Within QSGW, Li3N [P6/mmm] (on the r2SCAN structure) is found to have a calculated least direct gap of 3.72 eV. Within PBE0, γ-CsPbI3 [Pnma] is found to have a calculated band gap of 2.96 eV. Measurements on FeCaSi2O6 (C2/c) find a bulk modulus of 117 GPa (monoclinic clinopyroxene, single crystal, 300 K, single-crystal XRD in diamond anvil cell). Within PET-OMat, Reuss's bound at 300 K, on a structure that the potential relaxed and DFT didn't, clinopyroxene FeCaSi2O6 is found to have a bulk modulus of 77 GPa. In the lab, HgCr2S4 (Fd-3m) shows a saturation moment per atom of 0.78 μB (spinel, in a saturating field, metamagnetic, spiral order in zero field). Within rVV10, mercury chromium sulfide [Fd-3m] is found to have a net moment of 0.86 μB per atom. Experiment gives TbInO3 (P63cm) a volume of 14.14 Å³/atom (273 K, diffraction). Within rev-vdW-DF2, h-terbium indate is found to have a volume of 14.3 Å³ per atom. FeCr2O4 [Fd-3m] was studied in optB86b-vdW, where its spin moment of Fe equals 3.07 μB and its spin moment of Cr equals 2.33 μB. Within r²SCAN+rVV10, D019 Mn3Ge is found to have a cohesive energy of 3.75 eV per atom. As measured, TiPd (Pmma) has a = 4.55 Å (powder, X-ray diffraction, on the paper's own axes). Within GGA-PBE, B19 TiPd [Pmma] is found to have a lattice constant a of 4.594 Å, a lattice constant b of 2.798 Å and a lattice constant c of 4.898 Å. barium nickel tantalate [P-3m1] was studied in PBE+D3, where its electronic permittivity equals 5.38. YbPO4 [I41/amd] was studied in r²SCAN0 (remark: in its own antiferromagnetic order), where its net moment equals 0.00 μB per atom. Within HSEsol, Sr2V3O18Se5 [Pnma] is found to have an energy of formation of -1.84 eV per atom. In experiments on SrC2 (I4/mmm), the volume is 19.09 Å³/atom (diffraction). tetragonal strontium carbide [I4/mmm] was studied in HSE06 hybrid DFT, where its volume equals 19.1 Å³ per atom.